Simulation summary

Task: estimate the r²SCAN result for ε-NiIn in P6/mmm.
Answer: ΔH_f -0.22 eV atom⁻¹
In experiments on it, the formation enthalpy is -47.35 kJ/mol (298.15 K, experimental value quoted from Schmid).

Task: estimate the r²SCAN result for Ba₅O₁₀H₂ in P1.
Answer: ΔH_f -2.01 eV atom⁻¹

Task: estimate the r²SCAN result for ZnCaF₄ in I4₁/a.
Answer: ΔH_f -3.40 eV atom⁻¹

Q: What does r²SCAN give for InBa₂LiO₄ in I-4?
A: The ΔH_f is -2.26 eV atom⁻¹.

Task: estimate the PBE result for matlockite-type calcium fluorobromide.
Answer: ΔH_f -2.99 eV atom⁻¹

Task: estimate the rev-vdW-DF2 result for SO3Cl2 in P21.
Answer: ΔH_f -0.67 eV atom⁻¹

Task: estimate the r²SCAN result for Ga₄Co in Im-3m.
Answer: ΔH_f -0.08 eV atom⁻¹

Task: estimate the r2SCAN+U result for ThFeI₅Cl in P1.
Answer: ΔH_f -1.19 eV atom⁻¹

Q: What does r²SCAN give for CuAgF₃ in C2/c?
A: The ΔH_f is -1.58 eV atom⁻¹.

Q: What does r2SCAN+U give for Ni2PtO4 in Imma?
A: The ΔH_f is -0.97 eV atom⁻¹.

Q: What does HSE06 give for spinel sodium tungstate?
A: The ΔH_f is -2.16 eV atom⁻¹.
Measurements on it find a formation enthalpy of -1543.9 kJ/mol.

Q: What does r2SCAN+U give for VMnLiO₅ in P-1?
A: The ΔH_f is -2.16 eV atom⁻¹.

Task: estimate the r²SCAN result for Nb₃S₄ in P6₃/m.
Answer: ΔH_f -1.30 eV atom⁻¹

Task: estimate the r2SCAN+rVV10 result for LaI2 in P21/m.
Answer: ΔH_f -1.61 eV atom⁻¹

Task: estimate the r2SCAN+rVV10 result for NaNbCl6 in P312.
Answer: ΔH_f -1.71 eV atom⁻¹

Task: estimate the r²SCAN result for Cs2Zn3GaP4 in C222.
Answer: ΔH_f -0.46 eV atom⁻¹